montebrasite (LiAl(PO<sub>4</sub>)(OH)) / HSE06+D3 / calculated minimum direct band gap: 8.19 eV
Rh<sub>2</sub>VSn (I4/mmm, #139) / r²SCAN, corrected for spin-orbit coupling / ΔH<sub>f</sub>: -0.5 eV atom⁻¹
NaB<sub>3</sub>O<sub>5</sub> (P2<sub>1</sub>/c, #14) / LAK / calculated minimum direct band gap: 5.71 eV
BaGa2Si2O8 (C2/c) / B3LYP / lattice parameter along the a axis: 13.623 Å / b-axis length: 13.381 Å / c lattice constant: 8.820 Å / β angle: 100.75 deg
cubanite (CuFe2S3) (Pnma) / DFT-HSE06 / bulk modulus B: 64 GPa [measured: bulk modulus 55.3 GPa (cubanite, single crystal, isothermal, pressure derivative assumed 4, static compression)]
AlB2-type TbB<sub>2</sub> / optB86b-vdW / lattice parameter along the a axis: 3.293 Å / c lattice constant: 3.892 Å [measured: a = 3.29, c = 3.878 Å (AlB2 type)]
bcc K / PBEsol, at 300 K with vibrations, on the crystal relaxed again in that / mean atomic volume: 75 Å3/atom [measured: volume 72.23 Å³/atom (78 K, diffraction)]
NaCl-type RbH / r²SCANh / ΔH<sub>f</sub>: -0.3 eV atom⁻¹ [measured: formation enthalpy -52 kJ/mol (298 K)]
ZrSnS3 (Pnma) / DFT-r2SCAN / ΔH<sub>f</sub>: -1.3 eV atom⁻¹
LuNiC<sub>2</sub> (Amm2, #38) / rVV10 / sound velocity, longitudinal: 5.63 km/s / transverse elastic wave velocity: 3.23 km/s / T<sub>D</sub>: 465 K [measured: LuNiC2 (monoclinic CDW superstructure, Cm): Debye temperature 500 K (single crystal, calorimetric, low temperature specific heat)]
Ba<sub>6</sub>BiB<sub>3</sub>S<sub>12</sub> (P2<sub>1</sub>/c, #14) / HSE06+D3 / lattice parameter along the a axis: 12.741 Å / b-axis length: 20.860 Å / c lattice constant: 8.208 Å / β angle: 101.39 deg
chalcopyrite ZnSiP<sub>2</sub> / HSE06+D3 / c<sub>33</sub>: 153 GPa / c<sub>44</sub>: 77.7 GPa / c<sub>66</sub>: 75.5 GPa
GdScS<sub>3</sub> (Pnma, #62) / HSEsol / mean atomic volume: 21 Å3/atom [measured: volume 21.24 Å³/atom (diffraction)]
Ba (Im-3m, #229) / PBEsol, at 300 K with vibrations, on the crystal relaxed again in that / mean atomic volume: 59 Å3/atom [measured: volume 63.44 Å³/atom (300 K, diffraction)]
δ-AuSn (P6<sub>3</sub>/mmc, #194) / OFR2 / ΔH<sub>f</sub>: -0.2 eV atom⁻¹ [measured: formation enthalpy -30.5 kJ/mol (at 273 K, by metal solution calorimetry)]
CaTe<sub>2</sub>O<sub>5</sub> (P2<sub>1</sub>/c, #14) / RPBE / ΔH<sub>f</sub>: -1.5 eV atom⁻¹